First-principles data

the (100) tetragonal GeO2 surface (6.6 Å thick film) was studied in HSE06@PBE, where its electron affinity (EA) equals 5.78 eV.
the (100) KLaHf2O6 surface (space group I-42m) (8.5 Å thick film) was studied in r2SCAN+D3(BJ), where its electron affinity (EA) equals 2.00 eV.
Measurements on InN (P63mc) find an electron affinity of 5.8 eV (approximate value). the (10-10) w-InN surface (12.3 Å thick film) was studied in PBEsol, where its electron affinity (EA) equals 4.96 eV.
Within PBEsol, the (11-20) surface of SiC3 (space group R3m) (5.6 Å film) is found to have an electron affinity (EA) of 4.67 eV.
the (010) marcasite FeS2 surface (10.8 Å thick film) was studied in PBE (remark: doubtful), where its electron affinity (EA) equals 4.72 eV.
Experimentally, the (110) surface of InP (F-43m) has an electron affinity of 4.4 eV ((110) face, derived from the photoelectric threshold). the (110) zinc-blende InP surface (space group F-43m) (10.4 Å thick film) was studied in HSE06@PBE, where its electron affinity (EA) equals 3.88 eV.
When SnO2 (P42/mnm) is measured, the electron affinity is 4.8 eV. the (100) SnO2 surface (space group P4_2/nmc) (10.8 Å thick film) was studied in r²SCAN, where its electron affinity (EA) equals 6.21 eV.
the (001) MgZr2O5 surface (space group Cmcm) (15.6 Å thick film) was studied in PW91, where its electron affinity (EA) equals 1.62 eV.
An atomically thin sheet of ordered Sn0.5Ge0.5C was studied in SCAN, where its electron affinity (EA) equals 3.01 eV.
A sheet of Ga2TeSe (space group P-3m1) (1 layer) was studied in PBE+D3 (remark: doubtful), where its electron affinity (EA) equals 3.58 eV.
Within LDA, the (100) Si2CGe surface (space group Pmn2_1) (6.8 Å thick film) is found to have an electron affinity (EA) of 4.61 eV.
Within PBEsol, a sheet of Hf4Se3S5 is found to have an electron affinity (EA) of 5.24 eV.